DFT results

SnTe2 [No. 227], under biaxial strain of +3% in the (001) plane by PBE+D3(BJ) => atomic volume 32.4 Å³ per atom
RuO2 [P42/mnm] by MACE-MPA-0 (machine-learned potential) => atomic volume 11.0 Å³ per atom [experiment: volume = 10.46 Å³/atom (diffraction)]
Sn3Ge5 [P3m1] by DFT (PBE) => atomic volume 28.4 Å³ per atom
TaTi2C2Si [No. 156] by PET-OMat-S (machine-learned potential) => atomic volume 12.4 Å³ per atom
SnGeSi2O8 [Pm], -0.75% biaxial strain in the (001) plane by SevenNet-l3i5+D3(BJ) (machine-learned potential) => atomic volume 9.3 Å³ per atom
W3MoSe8 [No. 44], under biaxial strain of -4.5% in the (010) plane by PET-OMat-S+D3(BJ) (machine-learned potential) => atomic volume 18.7 Å³ per atom
ZnGa6SiN8 [Pm] by WC => atomic volume 11.2 Å³ per atom
MgTiO3 [No. 99] by AM05 => atomic volume 12.5 Å³ per atom [experiment: MgTiO3 (R-3): volume = 10.25 Å³/atom (diffraction)]
Ta4Co7Cu [No. 12], under biaxial strain of +0.5% in the (100) plane by EAM (force field) => atomic volume 13.1 Å³ per atom
Pb2ZrSnO6 [No. 107], under biaxial strain of -0.5% in the (001) plane by DFT (LDA) => atomic volume 13.6 Å³ per atom
natrite (Na2CO3), under biaxial strain of -1% in the (010) plane by DFT (r2SCAN) => atomic volume 11.0 Å³ per atom [experiment: unstrained Na2CO3 (C2/m): volume = 11.52 Å³/atom (diffraction)]
ScGaZnO4 [No. 160] by MACE-MPA-0 (machine-learned potential) => atomic volume 11.7 Å³ per atom
Ba2TiSnO6 [No. 25] by rigid-ion Morse (force field) (remark: doubtful) => atomic volume 13.4 Å³ per atom
MnCoNi6 [P4/mmm], -1.6% biaxial strain in the (001) plane by MEAM (force field) => atomic volume 11.0 Å³ per atom
MgAl2O4 [R3m] by rigid-ion Morse (force field) => atomic volume 9.3 Å³ per atom [experiment: MgAl2O4 (Fd-3m): volume = 9.42 Å³/atom (diffraction)]
MgCdZn2S4 [No. 156], 10% unlike-species pairs, P3m1 ordering by DFT (r2SCAN) => atomic volume 21.7 Å³ per atom
Sb4Bi3Br3 [C2/m], at 2 GPa by DFT (PBE) => atomic volume 31.6 Å³ per atom
Cd3ZnS4 [No. 215] by DFT (PBEsol) => atomic volume 23.3 Å³ per atom
CdHg4S5 [P3m1] by DFT (PBEsol) => atomic volume 25.4 Å³ per atom
TbFeGa4 [Cmcm] by DFT (PBE) => atomic volume 17.5 Å³ per atom
Pd by DFT (PBE) => atomic volume 15.3 Å³ per atom [experiment: volume = 14.75 Å³/atom (diffraction)]
Cs2ZnSeSO6 [No. 160] by PBE+D3(BJ) => atomic volume 17.7 Å³ per atom
In4ISe2S [No. 8], under 4 GPa pressure by DFT (LDA) => atomic volume 24.3 Å³ per atom
In4P2AsSb [No. 115], under biaxial strain of +0.75% in the (001) plane by PW91 => atomic volume 29.5 Å³ per atom